Ba₂O₆YZr (C2/m); r2SCAN meta-GGA; formation energy per atom: -3.34 eV per atom
CuTe₂Y (C2/m); HSE06 hybrid DFT; bulk modulus: 40 GPa
Ti2O3 (Ia-3); PBEsol+DMFT; max. long-lived d moment (PM state): 0.650 Bohr magnetons; max. d-shell μ_inst: 1.377 Bohr magnetons; quasiparticle mass enhancement: 2.285
Cd2GeSiN4 (I-42m); r2SCAN meta-GGA; conduction-band effective mass: 0.17 mₑ
Sn4C2TeSe (P-6m2); HSE06 hybrid DFT; formation energy per atom: 0.71 eV per atom
MgO₆Zn₅ (C222), -1.6% equibiaxial strain in (010); revTPSS; theoretical VBM–CBM gap: 0.99 eV
scheelite-type BaMoO₄ (I4₁/a); HSE06 hybrid DFT; volume: 16.8 Å³ per atom [observed: volume = 16.67 Å³/atom (298 K, diffraction)]
Nb3MoRu2 (P4/mmm), +1% biaxial strain in the (001) plane; HSE06 hybrid DFT; theoretical VBM–CBM gap: 0.00 eV
Co2HfSi2 (I4/mmm); HSE06 hybrid DFT (remark: doubtful: it includes the strain energy of another functional's geometry); formation energy per atom: -0.63 eV per atom
L10 CoPt (P4/mmm), parallel spins; PBEsol+SOC; average DOS within approximately ±0.4 eV of the Fermi level: 1.226 states/eV per atom; maximum local spin moment: 1.784 Bohr magnetons; max. abs. orbital moment on a single atom: 0.078 Bohr magnetons [observed: CoPt (P4/mmm): ordered moment = 1.7 μB (for Co, on a powder)]
Br₃Zn (C2); PET-OMat-S (machine-learned potential); volume: 38.0 Å³ per atom
cubic CsPbCl3 (Pm-3m), -1% biaxial strain in the (001) plane; MACE-MPA-0 (machine-learned potential); volume: 37.5 Å³ per atom [observed: unstrained CsPbCl3 (Pm-3m): volume = 35.22 Å³/atom (diffraction)]
O₆PdSb₂Sr (R3); r2SCAN meta-GGA (remark: doubtful: two programs disagree under PBEsol); orientationally averaged effective hole mass (harmonic average): 4.405 mₑ; stiffness matrix element C11: 88.05 GPa; stiffness matrix element C12: 74.40 GPa; stiffness matrix element C33: 17.57 GPa
InS₂ (P3̄m1); DFT-LDA; average DOS within approximately ±0.2 eV of the Fermi level: 0.642 states/eV per atom; average electron speed at the Fermi level: 5.651 10⁵ m/s
Br₄Mo (C2/m), -0.8% [001] uniaxial strain; r2SCAN+rVV10; maximum local spin moment: 0.824 Bohr magnetons
stannite Ag2ZnSiSe4 (I-42m), -1% biaxial strain in the (001) plane; HSE06 hybrid DFT; out-of-plane strain normal to (001): 1.120 %
AlBaCuS₃ (Cmcm); vdW-DF2; median optical excitation energy: 5.468 eV
Pt₂Sn₅ (R3̄m); DFT (PBEsol); volume: 23.4 Å³ per atom
Cl₂HgKNO₃ (P6₃/mmc); optB88-vdW; conduction-band effective mass: 1.84 mₑ
Ga₂In₂S₃Te (Pm); r2SCAN meta-GGA; volume: 25.1 Å³ per atom
NbO₄Ti (I4̄m2); CHGNet 0.3.0 (machine-learned potential); volume: 12.6 Å³ per atom
Al₉NiRu₂Ti₄ (P4mm), +1% [001] uniaxial strain; DFT-LDA; average DOS within approximately ±0.4 eV of the Fermi level: 0.708 states/eV per atom
Ag₅NO₄Se (P4/nmm); MACE-MPA-0 (machine-learned potential); volume: 15.4 Å³ per atom
IrPt₃W₄ (Fmm2); DFT (PBEsol); average DOS within approximately ±0.2 eV of the Fermi level: 0.557 states/eV per atom
LuNi₂ (Fd3̄m), in the unit cell of ScNi₂; DFT (PBEsol); lowest zone-centre optic mode frequency (negative when imaginary): 135.0 cm^-1
O₆Si₃Sn (R3); rev-vdW-DF2; formation energy per atom: -1.85 eV per atom
Li2MnZrSe4 (P2/m), spins alternating (100) planes; SOGGA; average DOS within approximately ±0.4 eV of the Fermi level: 0.205 states/eV per atom; maximum local spin moment: 4.212 Bohr magnetons
Ag₂Co₂Ni (I4mm); HSE03; average DOS within approximately ±0.2 eV of the Fermi level: 0.369 states/eV per atom; spin polarization near the Fermi level: -40.94 %; maximum local spin moment: 2.091 Bohr magnetons
MgO₆Sn₅ (P4mm), at a pressure of 1.5 GPa; DFT-LDA; theoretical VBM–CBM gap: 0.38 eV
SnZnSSe (P2/m); MACE-MPA-0 (machine-learned potential); formation energy per atom: -0.40 eV per atom
Co₇Ir₂Ni (P3m1), at a pressure of 20 GPa; DFT (PBEsol); volume: 10.6 Å³ per atom
Ag₉Au (P4/m); SevenNet-0 (machine-learned potential); lowest zone-centre optic mode frequency (negative when imaginary): 62.47 cm^-1